Calculations on Ga6 Ni1 Sr1 [P4/mmm] with MACE-MPA-0 (machine-learned potential) yield a bulk modulus of 61 GPa.
Calculations on Ca1 S3 Sn2 [P$\bar{3}$m1] with DFT-LDA yield a calculated smallest direct gap of 0.408 eV.
Calculations on FeGaI6 [Cm] (at 2 GPa) with r2SCAN+D3(BJ) yield a net magnetic moment of 0.6 μB per atom.
Calculations on Nb2Mo5 [C2/m] (+1.5% biaxial strain in the (001) plane) with GGA-PBEsol yield a density of states within about 0.2 eV of the Fermi level of 0.523 states/eV per atom, an energy relative to the unstrained cell of 9.641 meV/atom and a mean in-plane stress, positive in tension of 6.475 GPa.
With r2SCAN meta-GGA, we obtain for Cu2 Ir3 Ru1 [P4mm] a volume of 13 Å³ per atom.
With HSE06 hybrid DFT, we obtain for NbCo2 [P63/mmc] (-1.5% uniaxial strain along [0001]) a calculated band gap of 0.0 eV. Measurements on unstrained NbCo2 (MgCu2 type, Fd-3m) find a band gap of 0 eV (a metal, no gap).
Calculations on Mg1 Ni7 [Fm$\bar{3}$m] (under biaxial strain of +0.5% in the (001) plane) with WC yield a density of states within about 0.2 eV of the Fermi level of 1.236 states/eV per atom, a spin polarisation near the Fermi level of -65.38 % and a largest spin moment on one atom of 0.513 μB.
With rVV10, we obtain for C$_{10}$H$_{6}$Ga$_{2}$F$_{4}$N$_{4}$ [C2/m] a formation energy of -0.4 eV per atom.
With MACE-MPA-0 (machine-learned potential), we obtain for Ba4 S8 Sb1 Y1 [Cmmm] a lowest optical phonon at the zone centre (negative if imaginary) of -56.42 cm⁻¹.
With MS0, we obtain for Hf4 Mg1 N2 S1 [P$\bar{6}$m2] a formation energy of -1.2 eV per atom.
Calculations on Ba2CoSeO6 [Fm-3m] with SCAN yield a net magnetic moment of 0.3 μB per atom.
With mBEEF, we obtain for HfTi3C3Si [R3m] a calculated band gap of 0.0 eV.
Calculations on Co3 Cu4 Ta3 [P3m1] with r2SCAN meta-GGA yield a net magnetic moment of 0.5 μB per atom.
Calculations on La3 Mg4 Sr1 [P4/mmm] with PET-OMat-S (machine-learned potential) yield a volume of 32 Å³ per atom.
Calculations on GaS [R-3m] with r2SCAN+D3(BJ) yield a calculated band gap of 2.0 eV. In the lab, GaS (3-layer polytype, R-3m) shows a band gap of 2.55 eV (film, room-temperature photoluminescence).
With EAM (force field), we obtain for Mo3 W4 [R$\bar{3}$m] (under biaxial strain of +2.4% in the (0001) plane) a volume of 16 Å³ per atom.